Simulation summary

Formula, Symmetry, Case, lab value, Theory, Remark, Result
HfSc₅N₄, -, "(100) surface slab, ~13 Å thick, indexed on the ordered crystal's axes, outermost Sc replaced by In", -, DFT (PBEsol), -, density of states within about 0.2 eV of the Fermi level 0.316 states/eV per atom
AlRuVTa, F4̄3m, "(110) surface plane, thickness t = 8.7 Å", -, DFT-LDA, -, density of states within about 0.2 eV of the Fermi level 0.948 states/eV per atom; spin polarisation near the Fermi level 21.11 %; largest spin moment on one atom 1.697 μB
RuTaSi, Pnma, "(010) surface plane, thickness t = 3.8 Å", -, HSE06 hybrid DFT, -, density of states within about 0.2 eV of the Fermi level 0.412 states/eV per atom
USbTe, P4/nmm, -, "ordered moment 1.93 μB (tetragonal P4/nmm, single crystal, for U, magnetization)", PBEsol+SOC, -, "density of states within about 0.2 eV of the Fermi level 1.749 states/eV per atom; largest spin moment on one atom 1.970 μB; largest orbital moment on one atom, in size 2.945 μB"
Mg3RhGa2, Immm, "(010) surface, 8.8 Å film", -, DFT (PBEsol), -, density of states within about 0.2 eV of the Fermi level 0.479 states/eV per atom
PdMgCa, -, "(100) surface slab, thickness ~14 Å, In replacing the outermost Mg atoms", -, DFT (PBEsol), doubtful, density of states within about 0.2 eV of the Fermi level 0.414 states/eV per atom
γ′-Co₃Ta, -, "(311) surface plane, thickness t = 4.3 Å", -, DFT (PBEsol), -, density of states within about 0.2 eV of the Fermi level 1.359 states/eV per atom; spin polarisation near the Fermi level -43.48 %; largest spin moment on one atom 1.282 μB
In₈Ag₃Au, Pm3̄m, "(111) surface plane, thickness t = 7.6 Å", -, optB88-vdW, doubtful, density of states within about 0.2 eV of the Fermi level 0.327 states/eV per atom
TiCu3O4, Cm, "(010) surface, 7.3 Å film", -, r2SCAN meta-GGA, -, density of states within about 0.2 eV of the Fermi level 0.467 states/eV per atom
AlFe, Imma, "(010) surface plane, thickness t = 8.0 Å", -, r2SCAN+rVV10, -, density of states within about 0.2 eV of the Fermi level 0.546 states/eV per atom; spin polarisation near the Fermi level -39.78 %; largest spin moment on one atom 2.785 μB
TiCuGe, I4/mmm, -, -, DFT (PBEsol), -, density of states within about 0.2 eV of the Fermi level 0.367 states/eV per atom; shear modulus (Hill average) 82.20 GPa; Young's modulus (Hill average) 208.4 GPa; elastic constant C11 235.3 GPa; elastic constant C12 120.9 GPa; elastic constant C13 86.54 GPa
ZnLa₂Ca, P4mm, -, -, r2SCAN+SOC, -, density of states within about 0.2 eV of the Fermi level 1.161 states/eV per atom; mean Fermi velocity 2.856 10⁵ m/s